DFT results

According to PBE+D3, Ga3AlAs2PSb (Pm) has a cell volume per atom of 24.3 A^3/atom. At the DFT (r2SCAN) level, Ga3Al5Sb3As5 (Cm) shows a cell volume per atom of 25.2 A^3/atom. At the DFT (PBE) level, SrCaMg2O8 (P-1) shows a cell volume per atom of 12.1 A^3/atom. According to DFT (PBE), luzonite-type In0.25Ga0.75P has a cell volume per atom of 22.2 A^3/atom. In experiments on PdZn (P4/mmm), the volume is 14.06 Å³/atom (diffraction). At the SevenNet-l3i5 (machine-learned potential) level, PdZn (R-3m) shows a cell volume per atom of 15.0 A^3/atom. At the DFT (PBEsol) level, Li8Se3SO16 (P1) shows a cell volume per atom of 12.7 A^3/atom. According to PET-OMAD-S+D3(BJ) (machine-learned potential), BiSbSeTe2 (P2/m) has a cell volume per atom of 28.9 A^3/atom. At the DFT (r2SCAN) level, zinc metagermanate ilmenite shows a cell volume per atom of 9.9 A^3/atom. According to DFT (PBE), HfSnS4 (Pc) has a cell volume per atom of 20.9 A^3/atom. At the MACE-MPA-0 (machine-learned potential) level, InGaAlAs3 (Imm2) shows a cell volume per atom of 25.5 A^3/atom. At the PET-MAD-S 1.6 (machine-learned potential) level, trigonal dititanium carbide (R-3m) shows a cell volume per atom of 13.3 A^3/atom. As measured, C (Fd-3m) has a volume of 5.67 Å³/atom (303 K, diffraction). At the optB88-vdW level, carbon (C) (R-3m) (remark: doubtful: the cell's symmetry or starting geometry may have kept it from a lower structure) shows a cell volume per atom of 9.0 A^3/atom.